DFT results

Compound	Symmetry	System	Theory	Remark	Result	measured
WC-type MoN	P-6m2	-	LDA+SOC	-	mean density of states in a window of roughly ±0.2 eV centred on EF 0.567 states/eV per atom; ⟨vF⟩ 5.987 10⁵ m/s	-
orthorhombic AlB₃N₄	No. 25	external pressure of 1.5 GPa	GFN1-xTB (tight binding)	doubtful: it relaxed to a cell whose proportions differ from the given one's by over 8%	effective mass of electrons 1.22 m0	-
monoclinic GeSi₅	No. 6	+2.4% [010]/[001] shear strain	PBEsol	doubtful: the gap is so narrow that the bands may be inverted	direction-averaged hole mass mh (harmonic mean) 0.201 m0	-
orthorhombic TlGaPAs	No. 25	-	MACE-MPA-0 (machine-learned potential)	without LO-TO splitting	ω_max(Γ) 284 cm^-1	-
monoclinic Ge₄N₄OS	No. 8	uniaxial strain ∥ [010]: +2%, transverse dimensions constant	PBE+D3	-	effective mass of electrons 0.29 m0	-
hexagonal WSnSe₄	No. 187	-2.4% biaxial strain parallel to (0001)	rev-vdW-DF2	doubtful	E_strain 10.54 meV atom⁻¹	-
hexagonal TlScS₂	No. 194	-1% biaxial strain parallel to (0001)	PBEsol	-	strain perpendicular to the (0001) plane 0.614 %	-
NbSi4C3Ge2	P3m1	at 6 GPa	PBEsol	-	atomic volume 13.1 Å³/atom	-
rhombohedral MnCoTi₂O₆	No. 146	-	PBEsol	not the ground state	highest spin moment of any atom 3.846 μB	-
trigonal HfNbN₂	No. 156	-	MACE-MPA-0 (machine-learned potential)	doubtful: it relaxed to a cell whose proportions differ from the given one's by over 8%; without LO-TO splitting	ω_max(Γ) 469 cm^-1	-
tetragonal Ba₂TiVO₆	No. 123	uniaxial strain ∥ [001]: +3%, transverse dimensions constant	PBEsol	-	mean density of states in a window of roughly ±0.2 eV centred on EF 0.229 states/eV per atom; electron spin polarization in an energy window around EF 50.85 %; highest spin moment of any atom 0.701 μB; E_strain 8.669 meV atom⁻¹; σ_uniaxial (tensile > 0) 7.656 GPa	-
trigonal ordered In₀.₇₅Ga₀.₁₂₅Al₀.₁₂₅N	No. 156	-	PBE+D3(BJ)	-	calculated E_gap 0.47 eV	-
orthorhombic BaSnZr₂O₆	No. 25	-0.5% biaxial strain parallel to (001)	r2SCAN	-	calculated E_gap 3.17 eV	-
trigonal KAlMo₂O₈	No. 164	external pressure of 1.5 GPa	PBEsol	-	cell length a 5.530 angstrom; c-axis length 6.832 angstrom; ρ 3.542 g/cm3; mean NN distance 1.849 angstrom	KAlMo2O8 (P-3m1) at ambient pressure: a = 5.545, c = 7.07 Å (X-ray diffraction), density = 3.4 g/cm³ (X-ray density)
W2Mo2GeSi7	P4mm	+2.4% biaxial strain in the (001) plane	revTPSS	-	mean density of states in a window of roughly ±0.4 eV centred on EF 0.117 states/eV per atom	-
tetragonal Ti₂Rh₅Ni₂Al₅	No. 99	-	PBEsol	-	enthalpy of formation -0.88 eV atom⁻¹	-
CuGaSeTe	P-3m1	-	PBE+D3(BJ)	-	ρ 5.713 g/cm3; mean NN distance 2.441 angstrom; cell length a 3.893 angstrom; c-axis length 15.05 angstrom; ⟨d⟩ from the Cu site to its 4 NNs 2.451 angstrom	-
monoclinic MoSSe	No. 8	-2.4% biaxial strain parallel to (100)	GFN1-xTB (tight binding)	-	calculated E_gap 1.29 eV	MoSSe (P3m1): optical gap = 1.78 eV (film, 1 layer, 0 K, photoluminescence of the neutral exciton)
cubic Al₄PN₃	No. 215	-	PBEsol	-	enthalpy of formation -1.00 eV atom⁻¹	-
tetragonal Ba₂TiSnO₆	No. 123	+3% biaxial strain parallel to (110)	PBEsol	-	calculated direct gap Eg,dir 2.524 eV	-
B2AlAsSb2	P3m1	-	PBE+D3(BJ)	-	effective mass of electrons 0.33 m0	-
HfTiSi2	P21/m	-0.8% uniaxial strain along [100]	PBE	-	cell length a 5.100 angstrom; lattice parameter b 3.719 angstrom; c-axis length 6.765 angstrom; ρ 7.313 g/cm3; mean NN distance 2.532 angstrom; d_min(Ti–first shell) 2.603 angstrom	-
tetragonal Pb₃S₂Se	No. 139	+0.5% biaxial strain parallel to (001)	PBEsol	-	atomic volume 26.9 Å³/atom	-
LiSbO2	Pmma	+3% biaxial strain in the (001) plane	TPSS	-	calculated direct gap Eg,dir 1.984 eV	-
PbSiGe2	P-4m2	P-4m2 order	r2SCAN	-	mean density of states in a window of roughly ±0.4 eV centred on EF 0.102 states/eV per atom	-
monoclinic InHgAsS₃	No. 9	+0.75% biaxial strain parallel to (001)	PBE	-	distance from arsenic to the furthest atom in its first coordination sphere 2.357 angstrom; strain perpendicular to the (001) plane -1.137 %	-
Bi2O2S	I4/mmm	-	GLLB-SC	-	direction-averaged hole mass mh (harmonic mean) 0.770 m0	-
CdSnMgO3	Pmm2	-	MACE-MPA-0 (machine-learned potential)	-	atomic volume 17.7 Å³/atom	-
rhombohedral In₅PNSb₃	No. 160	-	PET-MAD-S 1.6 (machine-learned potential)	-	enthalpy of formation -0.01 eV atom⁻¹	-
tetragonal IrMn	No. 123	-	PBE	not the ground state	incompressibility 274 GPa	-
Bi2SeTe2	-	sheet	PBE	-	ionization potential 5.46 eV	-
tetragonal Sc₂Ru₃Co₃C₂	No. 115	-	revPBE	-	mean density of states in a window of roughly ±0.2 eV centred on EF 0.578 states/eV per atom	-